Computed values

## In₁₉As₁₄Te₇ (P31m)
r2SCAN+rVV10 results
net magnetic moment: 0.0 μB per atom

## Y5Si3N9 (Cmce)
r²SCAN results
volume: 13 Å³ per atom

## SrSn₃O₄ (P6̄2c)
r²SCAN results
shear modulus: 23 GPa
Young's modulus: 59 GPa

## Li₂MgPd₂ (I4/mmm)
r²SCAN results
density: 5.65 g/cm³
energy above competing phases: 5 meV/atom
cohesive energy: 3.10 eV/atom
states at Fermi level: 0.23 per eV per atom

## Ta5Ni21Pt5Te10 (I4)
r²SCAN results
shear modulus: 34 GPa
Young's modulus: 88 GPa

## LaYTeO₆ (P321)
r²SCAN results
density: 5.71 g/cm³
energy above competing phases: -3 meV/atom
cohesive energy: 5.81 eV/atom

## SrLaMgTaO6 (Pc), (001) surface
r²SCAN results
remark: may be polar
surface energy: 1.5 J/m²

## Ta₃Ga₂B₄ (Immm)
r²SCAN results
net magnetic moment: 0.0 μB per atom

## ordered Hg₀.₅Cd₀.₅O (R3̄m), (011̄2) surface
r²SCAN results
surface energy: 0.4 J/m²

## Y₄Bi₃Sb (Pm3̄m)
r2SCAN+rVV10 results
shear modulus: 38 GPa
Young's modulus: 95 GPa

## AcAl2N3 (Cmc21), neutral N vacancy
r²SCAN results
change of the net moment by a vacancy: 1 μB

## SrCa₂Al₆C₆ (P3̄1m)
r²SCAN results
formation energy: -0.3 eV per atom

## Hf₅PdGe₂ (Cmcm)
r²SCAN results
volume: 19 Å³ per atom

## RbCaAgSnO₄ (P2₁/m), (001) surface
r²SCAN results
surface energy: 0.6 J/m²

## KNaCdTe₂ (Cmc2₁)
r2SCAN+rVV10 results
volume: 33 Å³ per atom

## InTe (R3̄m)
HSE06 results
calculated band gap: 1.0 eV
experiment: InTe (tetragonal TlSe-type, I4/mcm): band gap 0.4 eV (77 K, scanning tunnelling spectroscopy)

## HfTiNbC₃ (Imm2)
PBEsol results
net magnetic moment: 0.0 μB per atom

## Sr₂TiGeO₆ (Fm3̄m)
HSEsol results
volume: 11 Å³ per atom

## Mg₃WN₄ (Pnma)
r²SCAN results
bulk modulus: 120 GPa

## SrCu₂TiS₄ (P222₁)
r2SCAN+rVV10 results
formation energy: -1.3 eV per atom

## NaZn₃InTe₅ (P2₁3)
r2SCAN+rVV10 results
shear modulus: 19 GPa
Young's modulus: 49 GPa

## ThNb₂C₃ (Immm)
PBEsol results
net magnetic moment: 0.0 μB per atom

## KBiO(SO₄) (I4̄), (121) surface
r²SCAN results
remark: perhaps lowered by a distortion
surface energy: 0.2 J/m²

## Ba₂AgNb₃O₁₀ (I4̄m2)
r²SCAN results
formation energy: -2.8 eV per atom